DFT results

Formula & Space group & Method & Atomic volume [Å³/atom] & observed \\
\hline
C15 YIr2 & Fd-3m, cubic & vdW-DF2 & 19.6 & volume 17.75 Å³/atom (diffraction) \\
orthorhombic silver sulfate & Fddd, orthorhombic & BLYP & 16.5 & volume 13.40 Å³/atom (diffraction) \\
skutterudite rhodium triarsenide & - & RPBE & 20.0 & volume 18.86 Å³/atom (diffraction) \\
orthorhombic TmAu3 & Pmmn, orthorhombic & r2SCAN & 19.2 & volume 18.83 Å³/atom (diffraction) \\
TaCl4 & C2/m & HSE06+D3 & 23.8 & volume 24.57 Å³/atom (diffraction) \\
orthorhombic LiEuPSe4 & Ama2, orthorhombic & PBE & 26.2 & - \\
tetragonal GdRh2Si2 & I4/mmm, tetragonal & HSE06 & 16.3 & - \\
elpasolite cesium silver bismuth bromide & - & r2SCAN & 36.5 & - \\
orthorhombic lithium perchlorate & Pnma, orthorhombic & HSEsol & 11.7 & volume 12.05 Å³/atom (diffraction) \\
tetragonal Cr5Ge3 & I4/mcm, tetragonal & PBE0 & 15.7 & - \\
La2O2Te & I4/mmm & rVV10 & 22.9 & volume 22.26 Å³/atom (diffraction) \\
cubic silicon tetraiodide & Pa-3, cubic & HSE06 & 54.5 & volume 42.98 Å³/atom (diffraction) \\
benitoite-type BaTiSi3O9 & - & r2SCAN+rVV10 & 13.3 & volume 13.31 Å³/atom (diffraction) \\
cubic LaIn3 & Pm-3m, cubic & AM05 & 26.1 & - \\
Fe2MnSi & Fm-3m & revTPSS & 10.6 & volume 10.92 Å³/atom (diffraction) \\
tetragonal NdAlGe & I41md, tetragonal & HSE06+D3 & 21.1 & - \\